{"formula": "monoclinic RhPt₂Bi₄", "sg": "No. 12", "xc": "HSE03", "D(E) averaged from about 0.4 eV below to about 0.4 eV above EF [states/eV per atom]": 0.416}
{"formula": "rhombohedral Mg₄AuSn", "sg": "No. 166", "xc": "HSE06", "D(E) averaged from about 0.4 eV below to about 0.4 eV above EF [states/eV per atom]": 0.324}
{"formula": "orthorhombic TaPdTe₅", "sg": "No. 63", "xc": "HSE06+D3(BJ)", "D(E) averaged from about 0.4 eV below to about 0.4 eV above EF [states/eV per atom]": 0.241}
{"formula": "monoclinic BaCa₂Mg", "sg": "No. 12", "case": "cesium dopant on a barium site (Cs_Ba), substitution level 1/8", "xc": "N12", "D(E) averaged from about 0.4 eV below to about 0.4 eV above EF [states/eV per atom]": 1.165}
{"formula": "TiMo7N8", "sg": "P-6m2", "case": "C substituting for N (site 4 of 4), 12.5% C", "xc": "r2SCAN+rVV10", "D(E) averaged from about 0.4 eV below to about 0.4 eV above EF [states/eV per atom]": 0.431}
{"formula": "cubic TiCo₇", "sg": "No. 225", "case": "neutral vacant titanium site (Vac_Ti), supercell size: 32 atoms", "xc": "r²SCAN", "remark": "doubtful", "D(E) averaged from about 0.4 eV below to about 0.4 eV above EF [states/eV per atom]": 0.750, "spin polarization near the Fermi level [%]": -61.51, "net spin magnetic moment per cell [Bohr magnetons]": 45.14, "largest local magnetic moment (spin contribution) [Bohr magnetons]": 2.017}
{"formula": "tetragonal Sc₆C₂Bi₃", "sg": "No. 139", "xc": "HSE12s", "D(E) averaged from about 0.4 eV below to about 0.4 eV above EF [states/eV per atom]": 0.292}
{"formula": "tetragonal Nb₄N₃", "case": "iron dopant on a niobium site (Fe_Nb) (5-fold site), substitution level 1/20", "xc": "HSE06", "D(E) averaged from about 0.4 eV below to about 0.4 eV above EF [states/eV per atom]": 0.305, "spin polarization near the Fermi level [%]": 1.00, "net spin magnetic moment per cell [Bohr magnetons]": 3.529, "largest local magnetic moment (spin contribution) [Bohr magnetons]": 3.407}
{"formula": "orthorhombic NbPtPd₄", "sg": "No. 65", "case": "neutral platinum-on-niobium antisite defect (Pt_Nb), supercell size: 36 atoms", "xc": "PBEsol", "remark": "doubtful: the average over energy may be far from the value at the Fermi level itself, and can even change the other way", "D(E) averaged from about 0.4 eV below to about 0.4 eV above EF [states/eV per atom]": 0.773}
{"formula": "tetragonal Sc₃Ru₂Ga", "sg": "No. 123", "xc": "HSE06", "D(E) averaged from about 0.4 eV below to about 0.4 eV above EF [states/eV per atom]": 0.369, "modulus of rigidity (Hill average) [GPa]": 68.82, "polycrystalline Young's modulus (Hill) [GPa]": 174.6, "single-crystal elastic constant C11 [GPa]": 235.0, "single-crystal elastic constant C12 [GPa]": 69.81, "single-crystal elastic constant C13 [GPa]": 84.44}
{"formula": "monoclinic La₄FeNiO₈", "sg": "No. 12", "xc": "N12", "D(E) averaged from about 0.4 eV below to about 0.4 eV above EF [states/eV per atom]": 0.341, "spin polarization near the Fermi level [%]": -56.44, "largest local magnetic moment (spin contribution) [Bohr magnetons]": 2.816}
{"formula": "tetragonal FeNi₆Zn", "sg": "No. 123", "case": "neutral vacant nickel site (Vac_Ni) (next to 4 Fe and 8 Ni), supercell size: 32 atoms", "xc": "PBEsol", "D(E) averaged from about 0.4 eV below to about 0.4 eV above EF [states/eV per atom]": 0.954, "spin polarization near the Fermi level [%]": -36.03, "net spin magnetic moment per cell [Bohr magnetons]": 21.58, "largest local magnetic moment (spin contribution) [Bohr magnetons]": 2.778}
{"formula": "tetragonal Mg₂Ir₅ZnB₂", "sg": "No. 127", "case": "neutral vacant boron site (Vac_B), supercell size: 40 atoms", "xc": "PBEsol", "D(E) averaged from about 0.4 eV below to about 0.4 eV above EF [states/eV per atom]": 0.489}
{"formula": "TaW3S5Se3", "sg": "Pm", "case": "V substituting for W (next to 2 S and 4 Se), 1 in 6", "xc": "rVV10", "D(E) averaged from about 0.4 eV below to about 0.4 eV above EF [states/eV per atom]": 0.322}
{"formula": "hexagonal Nb₃S₄", "sg": "No. 176", "case": "molybdenum dopant on a niobium site (Mo_Nb), substitution level 1/12", "xc": "LDA", "D(E) averaged from about 0.4 eV below to about 0.4 eV above EF [states/eV per atom]": 0.399}
{"formula": "MgYAu2", "sg": "P4/mmm", "xc": "OFR2", "D(E) averaged from about 0.4 eV below to about 0.4 eV above EF [states/eV per atom]": 0.489}
{"formula": "monoclinic Si₇C₃", "sg": "No. 8", "xc": "r²SCAN", "D(E) averaged from about 0.4 eV below to about 0.4 eV above EF [states/eV per atom]": 0.113}
{"formula": "rhombohedral Mg₃Rh₃Bi", "sg": "No. 166", "xc": "HSE06", "D(E) averaged from about 0.4 eV below to about 0.4 eV above EF [states/eV per atom]": 0.357}
{"formula": "trigonal Hf₃S₂Te₄", "sg": "No. 156", "case": "iodine dopant on a tellurium site (I_Te) (site 1 of 4), substitution level 1/16", "xc": "r2SCAN+D3(BJ)", "D(E) averaged from about 0.4 eV below to about 0.4 eV above EF [states/eV per atom]": 0.251}
{"formula": "tetragonal MoRu₃Al₂", "sg": "No. 123", "xc": "r2SCAN+rVV10", "D(E) averaged from about 0.4 eV below to about 0.4 eV above EF [states/eV per atom]": 0.579}
{"formula": "monoclinic Zr₈C₄O₃", "sg": "No. 12", "case": "neutral interstitial hydrogen (Hᵢ), supercell size: 30 atoms", "xc": "r²SCAN", "D(E) averaged from about 0.4 eV below to about 0.4 eV above EF [states/eV per atom]": 0.337}
{"formula": "monoclinic NiPt", "sg": "No. 12", "xc": "HSE06", "D(E) averaged from about 0.4 eV below to about 0.4 eV above EF [states/eV per atom]": 0.301, "spin polarization near the Fermi level [%]": -20.06, "largest local magnetic moment (spin contribution) [Bohr magnetons]": 1.263, "lab value": "Ni0.5Pt0.5 (alloy, Fm-3m): ordered moment = 0.28 μB (for Ni, magnetic diffuse neutron scattering)"}
{"formula": "tetragonal Sr₂CoAuN", "sg": "No. 123", "case": "neutral cobalt-on-gold antisite defect (Co_Au), supercell size: 30 atoms", "xc": "PBEsol", "D(E) averaged from about 0.4 eV below to about 0.4 eV above EF [states/eV per atom]": 0.525, "spin polarization near the Fermi level [%]": -18.41, "net spin magnetic moment per cell [Bohr magnetons]": 1.353, "largest local magnetic moment (spin contribution) [Bohr magnetons]": 1.484}
{"formula": "tetragonal SrRhSn", "sg": "No. 129", "case": "neutral interstitial boron (Bᵢ), supercell size: 24 atoms", "xc": "PBEsol", "D(E) averaged from about 0.4 eV below to about 0.4 eV above EF [states/eV per atom]": 0.748}
{"formula": "hexagonal MgLaSn", "sg": "No. 194", "case": "arsenic dopant on a tin site (As_Sn), substitution level 1/12", "xc": "optB88-vdW", "D(E) averaged from about 0.4 eV below to about 0.4 eV above EF [states/eV per atom]": 0.360}
{"formula": "tetragonal HfMnPd₆", "sg": "No. 123", "case": "lithium dopant on a palladium site (Li_Pd) (next to 4 Hf and 8 Pd), substitution level 1/24", "xc": "PBEsol", "D(E) averaged from about 0.4 eV below to about 0.4 eV above EF [states/eV per atom]": 0.624, "spin polarization near the Fermi level [%]": 16.13, "net spin magnetic moment per cell [Bohr magnetons]": 16.52, "largest local magnetic moment (spin contribution) [Bohr magnetons]": 3.958}
{"formula": "rhombohedral Zr₂FeAl₃", "sg": "No. 166", "case": "hafnium dopant on a zirconium site (Hf_Zr), substitution level 1/8", "xc": "BEEF-vdW", "D(E) averaged from about 0.4 eV below to about 0.4 eV above EF [states/eV per atom]": 0.924, "spin polarization near the Fermi level [%]": -5.39, "net spin magnetic moment per cell [Bohr magnetons]": 6.58, "largest local magnetic moment (spin contribution) [Bohr magnetons]": 2.014}
{"formula": "tetragonal MgRh₂PdB", "sg": "No. 123", "case": "neutral magnesium-on-rhodium antisite defect (Mg_Rh), supercell size: 30 atoms", "xc": "r²SCAN", "D(E) averaged from about 0.4 eV below to about 0.4 eV above EF [states/eV per atom]": 0.562}
{"formula": "Heusler MnCo2Si", "sg": "Fm-3m", "case": "Au substituting for Mn, 1 in 8", "xc": "PBEsol", "D(E) averaged from about 0.4 eV below to about 0.4 eV above EF [states/eV per atom]": 0.516, "spin polarization near the Fermi level [%]": 32.46, "net spin magnetic moment per cell [Bohr magnetons]": 34.57, "largest local magnetic moment (spin contribution) [Bohr magnetons]": 2.893}
{"formula": "ZrCo2Al", "sg": "Fm-3m", "xc": "PBEsol+SOC", "D(E) averaged from about 0.4 eV below to about 0.4 eV above EF [states/eV per atom]": 0.605, "largest local magnetic moment (spin contribution) [Bohr magnetons]": 0.556, "maximum absolute site-resolved orbital moment m_orb [Bohr magnetons]": 0.017}
{"formula": "CrN", "sg": "I4/m", "case": "Co substituting for Cr, 1 in 12", "xc": "HSE12", "remark": "doubtful: the cells may differ in a second way, such as a distortion that only some of them made, so their differences needn't come from the stated change", "D(E) averaged from about 0.4 eV below to about 0.4 eV above EF [states/eV per atom]": 0.197}
{"formula": "monoclinic Fe₃Co₂Ga", "sg": "No. 12", "xc": "HSE06", "D(E) averaged from about 0.4 eV below to about 0.4 eV above EF [states/eV per atom]": 0.320, "spin polarization near the Fermi level [%]": -28.83, "largest local magnetic moment (spin contribution) [Bohr magnetons]": 3.162}